Simulation summary

Formula  Space group  Functional  Remark  Formation energy from the elements [eV/atom]  expt.
orthorhombic CdHg4STe4  Imm2, No. 44  PET-OMat-S (machine-learned potential)  -  -0.2  -
rhombohedral AlN5Sb4  R3m, No. 160  PET-OMAD-S (machine-learned potential)  -  0.3  -
tetragonal CuMo2NbRu2  P4mm, No. 99  BEEF-vdW  -  0.1  -
Sr6SnSiO2  Fm-3m  PBEsol  -  -1.5  -
tetragonal dimanganese antimonide  P4/nmm, No. 129  HSE06  not the ground state; doubtful  -0.2  formation enthalpy -0.095 eV per atom (give or take 0.015, at 298 K, by direct synthesis calorimetry)
Ca2NiPd  Fm-3m  LDA  -  -0.3  -
tetragonal Ir2MgTa  P4/mmm, No. 123  LAK  -  -0.7  -
rhombohedral HgPb3Te4  R3m, No. 160  MACE-MPA-0 (machine-learned potential)  -  -0.2  -
monoclinic K3Na3O2S  Cm, No. 8  PBEsol  -  -1.1  -
TiPdZn2  Pmmn  LDA  doubtful: it includes the strain energy of another functional's geometry  -0.4  -
orthorhombic Hf2In9Zr  Fmmm, No. 69  r2SCAN  -  -0.2  -
orthorhombic AlGa4Pt2Sr  Amm2, No. 38  PBEsol  -  -0.5  -
rhombohedral AuClRb2  R-3m, No. 166  SG4  -  -0.9  -
BaIrNiCu  R3m  mBEEF  -  -0.1  -
chalcopyrite copper indium ditelluride  -  HSE06  doubtful: it includes the strain energy of another functional's geometry  -0.4  formation enthalpy -107.1 kJ/mol
tetragonal Na2S4SnZn  I-42m, No. 121  r2SCAN  -  -1.0  -
cubic IrMgNiZr  F-43m, No. 216  PET-OMat-S (machine-learned potential)  -  -0.6  -
BaPtZn2Ge  I4mm  optB88-vdW  -  -0.6  -
rhombohedral AlInNSb  R3m, No. 160  TM  doubtful: it includes the strain energy of another functional's geometry  0.0  -
hexagonal GaNi2Si  P63/mmc, No. 194  SCAN  doubtful: it includes the strain energy of another functional's geometry  -0.3  -
Ag2ZnGeS2Te2  Fmm2  MS0  doubtful: it includes the strain energy of another functional's geometry  -0.2  -
trigonal S2Se3TeZn6  P3m1, No. 156  r²SCAN+rVV10  -  -0.8  -
orthorhombic CdMgSe2  Pmc21, No. 26  LDA  -  -0.9  -
tetragonal GaMn2Si  P4/mmm, No. 123  PBEsol  -  -0.3  -